Calculated properties

BEEF-vdW gives smithsonite (zinc(II) carbonate) (R-3c, No. 167) a mean atomic volume of 9.9 Å^3/atom. When it is measured, the volume is 9.39 Å³/atom (diffraction). revPBE+D3 gives KNb3O8 (Cmcm) a mean atomic volume of 15.3 Å^3/atom. Measurements on it find a volume of 14.91 Å³/atom (diffraction). r2SCAN0 gives rhombohedral BiFeO3 (R3c) a mean atomic volume of 12.4 Å^3/atom. Experiment gives it a volume of 12.48 Å³/atom (diffraction). BEEF-vdW gives tetragonal Tl2Ba2CaCu2O8 (TBCCO-2212) (I4/mmm, No. 139) a mean atomic volume of 15.6 Å^3/atom. When it is measured, the volume is 14.52 Å³/atom (diffraction). DFT-LDA predicts that cubic tantalum(IV) carbide has a mean atomic volume of 10.8 Å^3/atom. In experiments on it, the volume is 11.04 Å³/atom (diffraction). B3LYP predicts that C15 LaRu2 (Fd-3m) has a mean atomic volume of 19.9 Å^3/atom. When it is measured, the volume is 19.05 Å³/atom (diffraction). r2SCANh gives alpha-trilithium borate a mean atomic volume of 8.5 Å^3/atom. Measurements on it find a volume of 8.74 Å³/atom (diffraction). vdW-DF-cx predicts that cubic Laves phase Fe2Y has a mean atomic volume of 15.2 Å^3/atom. r2SCANh predicts that LiGaS2 (Pna21) has a mean atomic volume of 20.0 Å^3/atom. When LiGaS2 (Pna21) is measured, the volume is 20.01 Å³/atom (diffraction). r2SCAN meta-GGA predicts that L21 InMnNi2 has a mean atomic volume of 13.7 Å^3/atom. In the lab, InMnNi2 (Fm-3m) shows a volume of 14.01 Å³/atom (diffraction). revPBE gives trigonal In3Pd2 (P-3m1, No. 164) a mean atomic volume of 21.2 Å^3/atom. HSEsol gives gamma-copper monoiodide (F-43m, No. 216) a mean atomic volume of 26.9 Å^3/atom. In experiments on CuI (F-43m), the volume is 29.08 Å³/atom (diffraction). AM05 gives uvarovite (Cr2Ca3Si3O12) a mean atomic volume of 10.8 Å^3/atom. When Cr2Ca3Si3O12 (Ia-3d) is measured, the volume is 10.79 Å³/atom (diffraction). GGA-PBE predicts that rhombohedral Ir3La (R-3m, No. 166) has a mean atomic volume of 18.8 Å^3/atom. r2SCAN+D3 predicts that La4InSbS9 (P41212) has a mean atomic volume of 24.9 Å^3/atom. In the lab, it shows a volume of 24.90 Å³/atom (293 K, diffraction). HSEsol gives HoPt3 (Pm-3m) a mean atomic volume of 16.4 Å^3/atom. In experiments on HoPt3 (Pm-3m), the volume is 16.78 Å³/atom (diffraction). DFT-LDA gives cubic iron monogermanide a mean atomic volume of 11.7 Å^3/atom. Experiment gives it a volume of 12.89 Å³/atom (diffraction). BEEF-vdW gives cubic Eu (europium) (Im-3m, No. 229) a mean atomic volume of 45.0 Å^3/atom. BLYP predicts that monoclinic GaCl3 (gallium chloride) (C2/m, No. 12) (remark: it relaxed far from the starting structure) has a mean atomic volume of 131.1 Å^3/atom. Experiment gives it a volume of 29.31 Å³/atom (diffraction). LAK predicts that monoclinic Al4W (Cm, No. 8) has a mean atomic volume of 15.9 Å^3/atom. LAK gives tetragonal dimanganese antimonide (P4/nmm, No. 129) a mean atomic volume of 20.4 Å^3/atom. As measured, Mn2Sb (P4/nmm) has a volume of 18.17 Å³/atom (diffraction). HSEsol gives monoclinic LuCd4O10B3 (Cm, No. 8) a mean atomic volume of 11.4 Å^3/atom. Experiment gives it a volume of 11.77 Å³/atom (293 K, diffraction). HSE06 hybrid DFT gives perovskite barium zirconium trisulfide (Pnma, No. 62) a mean atomic volume of 24.9 Å^3/atom. GGA-PBE gives monoclinic HgSb4S8 (C2/c, No. 15) a mean atomic volume of 25.8 Å^3/atom. Experiment gives HgSb4S8 (C2/c) a volume of 24.06 Å³/atom (diffraction).